Calculated properties

## B₂AsN (R3m, no. 160)
GFN1-xTB (tight binding) results
N(E) within ~0.2 eV of E_F: 0.029 states/eV per atom

## Ta2Zr2C3Si (R3m)
LDA results
cell volume per atom: 13.1 Å^3/atom

## PdPtCs₄ (R3̄m, no. 166)
PBEsol results
heat of formation: 0.08 eV per atom

## Co₆Sr₄SeO₁₆ (Fmm2, no. 42)
PBE+U results
heat of formation: -1.93 eV per atom

## magnesium antimonide (P3̄m1, no. 164), -0.75% (0001) biaxial strain
r2SCAN results
calculated energy gap: 0.63 eV
experiment: unstrained Mg3Sb2 (hexagonal, P-3m1): band gap 0.82 eV

## AlGaO₃ (R3m, no. 160)
MACE-MPA-0+D3(BJ) (machine-learned potential) results
heat of formation: -2.56 eV per atom

## AlGa₅N₆ (Cm, no. 8), (001)-plane biaxial strain: +3%, cell clamped out of plane
PBE results
calculated energy gap: 1.55 eV

## InGaAsBi (Cm), on the lattice of InGaAsSb
PBEsol results
calculated energy gap: 0.00 eV

## rock-salt lithium chloride (Fm3̄m, no. 225), at 1.5 gigapascals
r2SCAN results
remark: doubtful
CBM effective mass: 0.43 m_e

## ZrHf₂CN₂ (Imm2, no. 44), -1% (001) biaxial strain
LDA results
maximum distance from Zr to its first-shell neighbors: 2.307 Å
out-of-plane strain normal to (001): 0.654 %

## rock-salt calcium sulfide (Fm3̄m, no. 225)
GW (G0W0@LDA) results
calculated energy gap: 4.25 eV
experiment: band gap 4.43 eV (NaCl type, single crystal, 2 K, indirect, X conduction band to Γ valence band)

## GaMnPt₂ (Fm3̄m, no. 225), cell parameters taken from Co₂MnGa
RPBE results
net magnetization: 0.95 μB per atom

## NaCl-type mercury telluride
PBEsol results
heat of formation: -0.06 eV per atom
experiment: HgTe (F-43m): formation enthalpy -7.6 kcal/mol (298 K)

## ordered WSe₀.₅Te₁.₅ (P3m1, no. 156)
PBE+D3(BJ)-ATM results
cell volume per atom: 23.4 Å^3/atom

## InCu₂ScO₄ (P2/m, no. 10), -1% (001) biaxial strain
revPBE results
elastic strain energy: 1.621 meV/atom
avg. in-plane stress (+ = tension): -1.851 GPa

## potassium aluminum molybdate (P3̄m1, no. 164), +1.2% (0001) biaxial strain
HSE06@PBE results
calculated E_g^dir: 5.655 eV

## PdMnAs₂O₇ (C2/c, no. 15)
r2SCAN results
net magnetization: 0.00 μB per atom

## TiTaC2 (P2/m), -0.75% uniaxial strain along [001]
r2SCAN results
unit cell dimension a: 5.401 Å
lattice constant b: 3.123 Å
c: 7.573 Å
mass density: 9.860 g/cm3
mean NN distance: 2.174 Å
minimum first-shell distance around Ti: 2.160 Å

## MoWS₂Se₂ (P6̄m2, no. 187), -1.5% (0001) biaxial strain
GW (G0W0@PBE) results
remark: doubtful
calculated E_g^dir: 1.819 eV
experiment: MoWS2Se2 (alloy, P63/mmc): optical gap 1.74 eV (nanostructure, UV-Vis absorbance)

## MnFePd3Ni3 (Amm2), +3% biaxial strain in the (001) plane
PBEsol results
N(E) within ~0.2 eV of E_F: 0.710 states/eV per atom
degree of spin polarisation around E_F: -47.18 %
maximum site-projected spin moment: 3.562 μ_B
elastic strain energy: 14.70 meV/atom
avg. in-plane stress (+ = tension): 5.982 GPa

## V₃HfSi₈ (Amm2, no. 38)
r2SCAN results
N(E) within ~0.4 eV of E_F: 0.471 states/eV per atom

## tau-MnAl (P4/mmm, no. 123)
WC results
N(E) within ~0.2 eV of E_F: 0.546 states/eV per atom
average v_F: 4.618 10⁵ m/s
degree of spin polarisation around E_F: -39.24 %
maximum site-projected spin moment: 2.365 μ_B
experiment: MnAl (τ, P4/mmm): ordered moment 1.94 μB (for Mn)

## titanium borate (R3̄c, no. 167), cell parameters taken from LuBO₃
RPBE+U results
N(E) within ~0.2 eV of E_F: 0.736 states/eV per atom
degree of spin polarisation around E_F: 100 %
maximum site-projected spin moment: 0.969 μ_B

## PtIrW₂ (Pmm2, no. 25)
LDA results
N(E) within ~0.2 eV of E_F: 0.487 states/eV per atom
average v_F: 5.300 10⁵ m/s